First-principles data

According to HSE06, CsCd$_{2}$Br$_{5}$ [P31m] has a theoretical minimum direct band gap of 3.74 eV.
According to HSE06, CdGeP$_{2}$ [P$\bar{4}$m2] has a theoretical minimum direct band gap of 0.47 eV. As measured, CdGeP2 (I-42d) has a band gap of 1.8 eV.
At the HSE06 level, chalcopyrite MgSiP$_{2}$ shows a theoretical minimum direct band gap of 2.00 eV. In the lab, it shows a band gap of 2.2 eV.
According to HSE06, RbGdTeS [Pmmn] has a theoretical minimum direct band gap of 2.63 eV and a density ρ of 4.87 g/cm³.
At the PBEsol level, RbNaPb$_{2}$Se$_{3}$ [P$\bar{1}$] shows a theoretical minimum direct band gap of 1.05 eV.
According to PBE+U, CuCrF$_{6}$ [P2/c] has a theoretical minimum direct band gap of 0.25 eV.
According to HSEsol, LuOBr [P2$_{1}$3] has a theoretical minimum direct band gap of 6.20 eV, a density ρ of 8.37 g/cm³ and an energy relative to the most stable decomposition products of 178 meV/atom.
According to PBE, TlBSe$_{2}$ [C2/m] has a theoretical minimum direct band gap of 1.34 eV.
According to HSE06, CsYHfO$_{4}$ [P$\bar{1}$] has a theoretical minimum direct band gap of 5.45 eV.
According to r2SCAN+rVV10, Rb$_{6}$NaO$_{2}$I [Fm$\bar{3}$m] has a theoretical minimum direct band gap of 1.13 eV.
At the r2SCANh level, Sr$_{3}$N$_{2}$(CN$_{2}$)$_{2}$ [P$\bar{1}$] shows a theoretical minimum direct band gap of 2.24 eV and a density ρ of 3.51 g/cm³.
According to r2SCAN, HgZn$_{3}$Te$_{4}$ [P$\bar{4}$m2] has a theoretical minimum direct band gap of 1.02 eV.